DFT results

## SnGeSe₄ (P2/m), isolated sheet, 2 layers
PBE+D3(BJ) results
avg. NN distance rNN: 2.616 Å
vertical distance between the top and bottom atoms: 9.081 Å
mean interlayer distance: 5.929 Å

## B33 ZrNi (Cmcm), (001) surface, 8.1 Å film
SCAN results
remark: doubtful: it includes the strain energy of another functional's geometry
surface energy σ: 2.11 J m-2

## Tl₄TiSnF₁₂ (P3̄m1), lead substitutional on thallium (site 2 of 2), 1 in 8
optB88-vdW results
net spin magnetization integrated over the cell: 0.999 μ_B
largest single-site spin moment (m_max): 0.326 μ_B

## TiNb₃C₂N₂ (P6̄m2)
PBE results
elastic stiffness constant C33: 589.4 GPa
elastic stiffness constant C44: 64.00 GPa

## Bi3SbTe3Se3, sheet
PBEsol results
E_vac − E_CBM: 4.89 eV

## CrMoN₂ (P3̄m1)
PBEsol results
remark: doubtful
DOS near EF (about ±0.4 eV): 0.681 states/eV per atom

## Hf₄ZrAl₃ (P6̄m2)
PBEsol results
DOS near EF (about ±0.4 eV): 0.774 states/eV per atom
mixing enthalpy with respect to P6̄m2 HfZr and P6̄m2 HfAl: -65.85 meV atom⁻¹

## diamond-cubic germanium(111) slab, 16.4 Å film, hydrogen-capped
PBE results
E_vac − E_CBM: 3.82 eV

## NaTiAsCl (R3m)
PBE results
remark: doubtful: it includes the strain energy of another functional's geometry
formation energy: -0.84 eV/atom

## Zn₂GeSiN₄ (Pc), neutral antisite silicon on the germanium sublattice, 32-atom cell, from the pure elements
MACE-MPA-0 (machine-learned potential) results
E_form: -2.28 eV

## MgAlB4 (Immm), (100) surface, 7.6 Å film
r²SCAN results
DOS near EF (about ±0.2 eV): 0.256 states/eV per atom

## HfTi₂N₃(101̄0) slab (P3̄m1), 10.6 Å film
PBEsol results
avg. NN distance rNN: 2.042 Å
distance between the top and bottom atomic planes of the slab: 9.389 Å
min. internuclear distance: 1.944 Å

## TaNbN₂ (P6̄m2)
LDA results
remark: doubtful: it includes the strain energy of another functional's geometry
formation energy: -1.51 eV/atom

## Hf₃TiCN₃ (Cm)
r²SCAN results
DOS near EF (about ±0.4 eV): 0.291 states/eV per atom

## L12 Fe₃Ni
PBEsol results
mean atomic volume: 10.9 A^3/atom

## TiMoN₂, thin (101̄0)-oriented layer, about 7 Å thick, with P for the outermost N
PW91 results
DOS near EF (about ±0.2 eV): 0.651 states/eV per atom

## LiAg₂Cd(110) slab (Fm3̄m), 4.6 Å film
PBE+D3(BJ) results
remark: doubtful
DOS near EF (about ±0.2 eV): 0.363 states/eV per atom

## Ta₃WC₂ (P3m1), neutral carbon vacancy (next to 3 Ta and 3 W), 24-atom cell, from the pure elements
PBE results
remark: doubtful: it includes the strain energy of another functional's geometry
E_form: 2.39 eV

## MoS₂ (molybdenum disulfide), tungsten substitutional on molybdenum in a sheet, 1 in 12
PBEsol results
cell length a: 3.142 Å
vertical distance between the top and bottom atoms: 3.120 Å
average distance from the dopant site to its 6 nearest neighbors: 2.392 Å
areal strain based on area per atom: 0.043 %

## Sr₂TiRuO₆ (P4/mmm), nitrogen substitutional on oxygen (next to 2 Ru), 16.7% N
vdW-DF-cx results
DOS near EF (about ±0.4 eV): 0.281 states/eV per atom

## HfSiO4 (I41/amd)
SevenNet-0 (machine-learned potential) results
bulk modulus K: 212 GPa

## ScAlN₂(010) slab (Cm), 15.4 Å film
PBEsol results
E_vac − E_CBM: 2.10 eV

## SnSi₄ (Cm), neutral tin vacancy (site 1 of 2), 30-atom cell, Si-rich
SCAN results
remark: doubtful: it includes the strain energy of another functional's geometry
E_form: 3.35 eV

## PbSb2O6-type strontium metaantimonate, neutral oxygen self-interstitial, 27-atom cell
HSE06@PBE results
computed max. energy gap near EF: 3.477 eV
computed E_gap (HOMO-LUMO): 3.477 eV
measured: undoped SrSb2O6 (P-31m): band gap 5.0 eV (powder, optical)

## Sb₂STe₂ (C2/m), bismuth substitutional on tellurium (2-fold site), 8.33% Bi
r²SCAN+D3(BJ) results
cell length a: 15.28 Å
unit cell dimension b: 4.150 Å
unit cell dimension c: 9.541 Å
average distance from the dopant site to its 2 nearest neighbors: 2.995 Å
change in average atomic volume: -1.304 %

## Si₂CGe (P4̄m2), neutral germanium vacancy, 32-atom cell
PBEsol results
DOS near EF (about ±0.4 eV): 0.162 states/eV per atom

## Sc₃InN (P4/mmm), oxygen substitutional on nitrogen, under -0.5% of biaxial strain in the (001) plane, 16.7% O
PBE results
cell length a: 4.448 Å
unit cell dimension c: 4.484 Å
average distance from the dopant site to its 6 nearest neighbors: 2.255 Å
change in average atomic volume: -0.071 %

## Ga₅AsSb₄(100) slab (I4̄m2), 8.7 Å film
revPBE results
IP: 4.38 eV

## Hf₄CN₃ (Pm3̄m), tin substitutional on hafnium (next to 6 N), 1 in 16
PBEsol results
DOS near EF (about ±0.4 eV): 0.295 states/eV per atom

## Be (beryllium) (P6₃/mmc)
PBE results
DOS near EF (about ±0.4 eV): 0.066 states/eV per atom

## zinc-blende aluminum nitride(110) slab, 12.4 Å film
r²SCAN+D3(BJ) results
IP: 5.84 eV
measured: AlN (P63mc): ionisation energy 9.5 eV (air-exposed epitaxial film, unchanged after sputter and anneal, synchrotron ARUPS)

## 2H-aluminum phosphide(101̄0) slab, 6.7 Å film
PBEsol results
avg. NN distance rNN: 2.304 Å
distance between the top and bottom atomic planes of the slab: 4.876 Å
min. internuclear distance: 2.264 Å